Computed values

r2SCAN predicts that strontium pyroniobate [C2/m] has a bulk modulus of 81 GPa.

MGGAC predicts that SrZrSi2O7 [C2] has a computed band gap of 5.47 eV.

PBEsol gives HfPd2Si [P6_3/mmc] a formation energy of -0.79 eV per atom.

optB88-vdW predicts that TiNbCAs [P-6m2] has a volume of 14.0 Å³ per atom.

LDA predicts that TaRh2Cu [Fm-3m] has a density of states within about 0.2 eV of the Fermi level of 0.244 states/eV per atom and a mean Fermi velocity of 4.880 10⁵ m/s.

r2SCAN+rVV10 predicts that WMo2Se2Te4 [P-6m2] (-1.5% biaxial strain in the (0001) plane) has an energy relative to the unstrained cell of 6.297 meV/atom and a mean in-plane stress, positive in tension of -2.791 GPa.

r2SCAN gives ZrCr2SiC4 [P3m1] (remark: without LO-TO splitting) a highest zone-center phonon of 717 cm⁻¹.

HSE06 predicts that NaPt2S3 [R-3m] has a lowest optical phonon at the zone centre (negative if imaginary) of 57.54 cm⁻¹.

r2SCAN gives VWPt2 [Cmmm] a phonon-limited resistivity at 300 K of 20.9 μΩ cm.

r2SCAN+D3(BJ)-ATM predicts that CuIn4AlS8 [P-42m] (remark: doubtful) has a hole mass (harmonic mean over directions) of 2.200 m_e.

PBEsol gives Au5InSb [P4/mmm] (on the lattice of Pd5InSb) a density of states within about 0.2 eV of the Fermi level of 0.287 states/eV per atom.

PET-MAD-S 1.6 (machine-learned potential) gives Al3GaAsSb3 [Pmm2] a volume of 27.7 Å³ per atom.

TM predicts that rhombohedral potassium metaniobate (uniaxially strained by +0.75% along [1-100]) (remark: doubtful: the cells may differ in a second way, such as a distortion that only some of them made, so their differences needn't come from the stated change) has a computed band gap of 2.45 eV.

PET-OMAD-S (machine-learned potential) predicts that In4GaAs3Sb2 [R3m] has a shear modulus (Hill average) of 22.07 GPa, a Young's modulus (Hill average) of 57.22 GPa, an elastic constant C11 of 78.19 GPa, an elastic constant C12 of 30.19 GPa, an elastic constant C13 of 28.56 GPa and an elastic constant C33 of 90.22 GPa.

r2SCAN gives ZrTiPd2Si4 [P4mm] a volume of 15.5 Å³ per atom.

vdW-DF3-opt2 gives boron monosulfide [Fmm2] a volume of 13.8 Å³ per atom.

TASK predicts that W3Te5Se [Cm] (in the W3Te5S lattice) has a computed smallest direct gap of 1.391 eV.

PET-MAD-S 1.6 (machine-learned potential) predicts that Ti2N2O [I4/mmm] has a shear modulus (Hill average) of 45.63 GPa, a Young's modulus (Hill average) of 125.1 GPa, an elastic constant C11 of 194.2 GPa, an elastic constant C12 of 166.4 GPa, an elastic constant C13 of 115.1 GPa and an elastic constant C33 of 275.2 GPa.

r2SCAN predicts that iron platinum [P4/nmm] (remark: doubtful: it relaxed to a cell whose proportions differ from the given one's by over 8%) has a lowest optical phonon at the zone centre (negative if imaginary) of 80.42 cm⁻¹.

optB86b-vdW gives Al2HfZn3 [P4/mmm] a density of states within about 0.2 eV of the Fermi level of 0.403 states/eV per atom.

PBEsol gives fergusonite yttrium orthoniobate [C2/c] a formation energy of -3.25 eV per atom.

PBEsol gives potassium iodate [P6_3] a volume of 24.4 Å³ per atom. In the lab, KIO3 (P1) shows a volume of 17.76 Å³/atom (diffraction).

PBEsol predicts that Ti2W3C5 [Amm2] has a bulk modulus of 316 GPa.

HSE06 predicts that wurtzite indium mononitride (+3% [1-100]/[0001] shear strain) has a computed smallest direct gap of 0.640 eV. In the lab, unstrained InN (P63mc) shows a band gap of 0.7 eV (approximate).

HSE06 gives Mn3HgTe4 [P1] a magnetic moment of 0.00 μB per atom.

mBEEF gives InGa2AlSb2As2 [Cm] (-2% uniaxial strain along [001]) a volume of 27.1 Å³ per atom.

optB86b-vdW predicts that Hf2PdNi3Al2 [P-4m2] has a computed band gap of 0.00 eV.

MACE-MPA-0 (machine-learned potential) gives NaBa2SbO [P4/mmm] a volume of 29.3 Å³ per atom.

HSE06 gives BiGeTe2 [R-3m] a lowest optical phonon at the zone centre (negative if imaginary) of 21.99 cm⁻¹.

PBEsol gives MgHgZn2S4 [R3m] (+1.2% isotropic strain within the (0001) plane) an energy relative to the unstrained cell of 2.172 meV/atom and a mean in-plane stress, positive in tension of 1.338 GPa.

r2SCAN gives TiNiGa [I4mm] a resistivity times mean free path, ρλ (in the basal plane) of 14.17 10⁻¹⁶ Ω m² and a resistivity times mean free path, ρλ (along c) of 8.939 10⁻¹⁶ Ω m².

rev-vdW-DF2 predicts that HfRuIrAl [F-43m] has a shear modulus (Hill average) of 120.6 GPa, a Young's modulus (Hill average) of 306.1 GPa, an elastic constant C11 of 386.9 GPa, an elastic constant C12 of 137.7 GPa, an elastic constant C44 of 118.0 GPa and a Poisson's ratio (Hill average) of 0.269.